Simulation summary

When Cu3SbSe4 (I-42m) is measured, the band gap is 0.31 eV. We ran PW91 on Cu3SbSe4 (#42) and found that its calculated energy gap is 0.00 eV.
When NaScAg2P2 (#189) is calculated with PBE, the volume per atom is 18.4 Å³/atom.
Experiment gives PtTe2 (1T, P-3m1) a work function of 4.65 eV (single crystal, (001) face, ultraviolet photoelectron spectroscopy). We ran LDA on the (11-20) facet of moncheite (PtTe2) (6.1 Å film) and found that its vacuum work function is 5.15 eV.
We ran PBE on a (100) film of Mo2SiGe (about 10 Å thick, with V for the outermost Mo) and found that its vacuum work function is 4.14 eV.
We ran HSE06@PBE on GaAl2Sb3 (#44) and found that its calculated smallest direct gap is 1.323 eV.
We ran r2SCAN on IrCo3Si4 (#146) and found that its a is 6.339 Å and its length of lattice vector c is 7.795 Å.
We ran PBE on the (001) surface of Ir2Al9 (P21/c) (4.4 Å film) and found that its mean NN distance is 2.458 Å, its geometric slab thickness excluding atomic radii is 4.089 Å and its shortest interatomic distance d_min is 2.400 Å.
We ran PBE on Cl substituting for Se (Cl(Se)) (next to 2 Sn and 1 Ti) in TiSn3S6Se2 (#8) (1 in 4) and found that its substitution energy E_sub is -1.46 eV.
Experiment gives TiO2 (rutile, P42/mnm) a mean surface energy of 2.2 J/m² (surface enthalpy). When a TiO2-B(110) slab (10.7 Å film) is calculated with PBEsol, the specific surface energy is 0.69 J/m2.
We ran r2SCAN on a sheet of Al5GaSe6 and found that its mean NN distance is 2.443 Å, its thickness t measured between outermost atomic centres is 4.878 Å, its a is 3.759 Å, its lattice parameter b is 19.52 Å and its average distance between Al and its 4 nearest neighbours is 2.475 Å.
Experiment gives undoped ScN (Fm-3m) a band gap of 0.9 eV. When C substituting for N (C(N)) in h-ScN (1 in 16) is calculated with PBE, the calculated widest DOS gap near the Fermi level EF is 0.311 eV and the calculated E_LUMO − E_HOMO is 0.000 eV.
We ran PBEsol on a TiMoCS(11-20) slab (#187) (8.0 Å film) and found that its vacuum work function is 4.62 eV.